Calculated properties

formula  symmetry  system  functional  result  expt.
rhombohedral Al$_2$GaInO$_6$  #146  (0001) biaxial strain, ε$_∥$ = +1%, ε$_⊥$ = 0  PBE  calculated E$_g$ 2.72 eV  -
cubic perovskite CaNbO$_3$  -  -  LDA  atomic volume 12.4 A^3/atom  -
orthorhombic Cd$_2$MgS$_4$Zn  #47  at 6 gigapascals  PBE  calculated E$_g$ 0.22 eV  -
1T-HfSe$_2$  #164  -  optB88-vdW  atomic volume 25.5 A^3/atom  -
orthorhombic LiO$_3$Ta  #63  -  PBEsol  atomic volume 14.2 A^3/atom  LiO3Ta (R3c): volume = 10.57 Å³/atom (293 K, diffraction)
rhombohedral AlGaO$_3$  #155  under biaxial strain of -1.2% in the (10$\bar{1}$0) plane  HSE06@PBE  calculated E$_g$ 5.61 eV  AlGaO3 (alloy, R-3c): band gap = 6.45 eV (film, XPS energy-loss onset)
tetragonal Ga$_2$NP  #115  -  r²SCAN+rVV10  atomic volume 15.3 A^3/atom  -
K2NiF4-type O$_4$SnSr$_2$  #139  under biaxial strain of +1% in the (100) plane  PBE+D3  electron effective mass 0.36 m_0  -
CdZn3S3Se  P3m1  -  PET-OMat-S (machine-learned potential)  E$_{form}$ -0.73 eV/atom  -
hexagonal O$_2$Ti  #181  under biaxial strain of -2% in the (0001) plane  PBEsol  atomic volume 19.4 A^3/atom  unstrained O2Ti (P42/mnm): volume = 10.41 Å³/atom (diffraction)
Zr3Si3N8  R3  -  PBE  atomic volume 12.0 A^3/atom  -
L12 FeNi$_3$  #221  -  optB86b-vdW  incompressibility 211 GPa  -
rhombohedral BiNiO$_3$  #161  antiferromagnetic order between adjacent (0001) planes  PBE  ρ 8.965 g/cc; mean nearest-neighbor separation 2.042 Å  -
trigonal Cl$_6$MoV  #162  -  rVV10  density of states N(E) averaged over approximately E$_F$ ± 0.2 eV 0.585 states/eV per atom; spin polarization near E$_F$ 78.62 %; maximum spin magnetic moment on a single atom 1.439 Bohr magnetons  -
In3GaP4  Pmm2  -1.5% biaxial strain in the (001) plane  HSE06@PBE  calculated E$_g$ 1.61 eV  In0.75Ga0.25P (P63mc): band gap = 1.6 eV (nanostructure, 10 K, photoluminescence assigned to band-to-band emission)
AuNi4In3  P-6m2  at 5 GPa  PBEsol  unit-cell edge length a 2.878 Å; lattice parameter c 17.37 Å; ρ 10.34 g/cc; mean nearest-neighbor separation 2.533 Å; ⟨d⟩ from the Ni site to its 3 NNs 2.369 Å  -